Simulation summary

According to r2SCAN meta-GGA, cinnabar-type mercuric selenide has a bulk modulus of 15 GPa. In the lab, HgSe (F-43m) shows a bulk modulus of 48.3 GPa. At the r2SCAN meta-GGA level, triclinic ordered CaZr$_{0.5}$Ti$_{0.5}$SiO$_5$ in #2 shows a r2SCAN Boltzmann-transport lattice thermal conductivity κ$_l$ along the best-conducting direction at 300 K of 3.78 W m-1 K-1. At the HSE06 hybrid DFT level, orthorhombic SnO (stannous oxide) in #64 shows a HSE06 hole complexity factor of 3.0, a m$_h$* in the lightest direction (HSE06) of 0.34 m₀, a HSE06 hole effective mass along the heaviest direction of 4.70 m₀, a min[E$_{VB1}$(k) − E$_{VB2}$(k)] for the top two valence bands near the VBM (HSE06) of 0.55 eV, an assured p-type complexity factor at the HSE06 level of 2.5 and an assured hole density-of-states effective mass (HSE06) of 1.44 m₀. At the r2SCAN meta-GGA level, orthorhombic Mn$_5$GeSi$_2$ in #38 shows a bulk modulus of 141 GPa. At the AMSET (r²SCAN's bands fitted to HSE06's, with spin-orbit coupling) level, Mo2Te3Se in P3m1 shows an AMSET-predicted Seebeck coefficient α at 300 K for 10¹⁹ cm⁻³ electron doping of -359 uV/K and a Fröhlich scattering rate for electrons in the pristine material at 300 K of 3.7 per ps. At the DD-r²SCANH with spin-orbit coupling level, tetragonal Cd$_5$OS$_4$ in #82 shows a bandgap difference (lowest direct − fundamental, DD-r2SCANH) of 0.00 eV. At the HSE06 hybrid DFT level, tetragonal BeZnO$_2$ in #122 shows a mean atomic volume of 9.0 A^3/atom. According to r²SCAN+rVV10, orthorhombic KSb$_3$O$_4$Cl$_2$ in #38 has an a-axis lattice thermal conductivity at 300 K (r2SCAN, phonon BTE) of 3.38 W m-1 K-1, a component of the lattice thermal conductivity tensor along b at 300 K (DFT-r2SCAN, BTE) of 3.23 W m-1 K-1, a c-axis κ$_{lat}$ at 300 K from first-principles Boltzmann transport (r²SCAN) of 1.01 W m-1 K-1, a phonon mean free path at 50% cumulative lattice thermal conductivity at 300 K (BTE, r2SCAN) of 14.9 nm, an isotope-pure κ$_{ph}$ at T = 300 K, averaged over directions (BTE, r2SCAN) of 2.55 W m-1 K-1 and a four-phonon scattering fraction for heat-carrying modes at 300 K from the Boltzmann transport equation with r2SCAN of 7.8 %. According to r²SCAN+U, harmonic, tetragonal spinel copper(II) chromite (element: Cu) has an RMS displacement of Cu along one axis at 298 K (r2SCAN+U) of 0.111 Å. At the r2SCAN meta-GGA level, hexagonal Sn$_4$Cu$_8$Ca$_3$ in #186 shows an E$_f$ of -0.31 eV per atom. According to HSE06 hybrid DFT, Mg3CdTe4 in P-43m has a calculated bandgap of 2.76 eV. Measurements on Mg3CdTe4 (alloy, F-43m) find a band gap of 2.8 eV (film). At the Boltzmann equation in r²SCAN+rVV10 level, cubic Be$_3$ZnTe$_4$ in #215 shows a ratio of coherence conductivity κ$_c$ to total lattice thermal conductivity κ$_L$ at 300 K (BTE with the r2SCAN functional) of 0.79 %, a κ$_L$ anisotropy (max/min) at 300 K from the r²SCAN phonon BTE of 1.00, a lattice thermal conductivity along the least conductive direction at 300 K (BTE, r2SCAN) of 26.14 W m-1 K-1, a r2SCAN BTE mode-averaged phonon linewidth normalized by frequency at 300 K of 0.44 % and an orientation-averaged phonon thermal conductivity at 300 K from r²SCAN Boltzmann transport calculations of 26.14 W m-1 K-1. According to r²SCAN+rVV10, monoclinic ordered Sn$_{0.5}$Ge$_{0.5}$Se(110) in #6 has a surface energy per unit area of 0.29 J/m2. According to r²SCANh, NaLiO2 in P63/mmc has an electronic dielectric constant of 2.42, a lowest optical phonon frequency at Γ of 104 1/cm and a top of the phonon spectrum at Γ with the LO–TO correction applied of 908 1/cm. At the r²SCAN, quasi-harmonic to first order level, Mn2Fe3Al4 in P-3m1 shows an average linear CTE at 300 K (r2SCAN) of 12.2 ppm/K, a r2SCAN average linear TEC in the range 300–1000 K of 13.1 ppm/K, an average Grüneisen parameter at 300 K (r2SCAN) of 1.49 and an α$_V$ B$_T$ (300 K, r²SCAN) of 4.26 MPa/K. According to r2SCAN meta-GGA, ZrGa2-type Al$_2$Ti has a bulk modulus of 118 GPa. At the r2SCAN meta-GGA level, the (131) surface of Mn3Co in Cmcm shows a surface energy per unit area of 2.20 J/m2. According to Boltzmann equation in the hybrid HSE06, monoclinic Ga$_2$Mg$_2$CaN$_4$ in #8 has a proportion of κ$_{lat}$ carried by interband phonon tunnelling at 300 K in HSE06 of 2.31 %, a κ$_L$ anisotropy (max/min) at 300 K from the HSE06 phonon BTE of 1.92, a min. principal κ$_L$ (300 K, BTE, HSE06) of 7.46 W m-1 K-1, a mean relative phonon linewidth at 300 K (HSE06) of 1.3 % and an average lattice thermal conductivity at 300 K from the Boltzmann transport equation (HSE06) of 10.31 W m-1 K-1. At the r2SCAN meta-GGA level, monoclinic Sc$_6$Se$_2$S$_3$ in #12 shows a r2SCAN square-wire resistivity ρ (w = 8 nm, T = 300 K, any SOC correction included) of 66.3 uOhm cm, an electron Drude lifetime τ$_D$ at T = 300 K from r2SCAN, with spin–orbit correction if any of 13.1 fs, a ρ$_{ph}$(77 K) from Ziman's formula (r2SCAN, with any SOC correction) of 7.76 uOhm cm, a r2SCAN plasma frequency of 2.53 eV, a relative increase in electron-phonon resistivity with temperature at 300 K in r²SCAN (spin-orbit correction included, if any) of 0.375 % per K and a ratio of worst-direction to best-direction resistivity in r2SCAN, after any SOC correction of 2.14. At the r2SCAN meta-GGA level, ordered chalcopyrite zinc tin phosphide shows an E$_f$ of -0.27 eV per atom. In the lab, it shows a formation enthalpy of -86.6 kJ/mol. At the r2SCAN meta-GGA level, tetragonal MgTl$_2$Cl$_4$ in #139 shows a bulk modulus of 27 GPa. At the HSEsol, of the electrons alone, at long wavelengths level, kesterite-type ZnAg$_2$GeS$_4$ shows an index of refraction (n) of 2.456 and a Δn of 0.045. At the r²SCANh level, orthorhombic Ta$_2$AlO$_6$ in #65 shows a magnetization M of 0.00 μ_B/atom. At the r2SCAN meta-GGA level, orthorhombic IrZrGe in #62 shows a magnetization M of 0.00 μ_B/atom.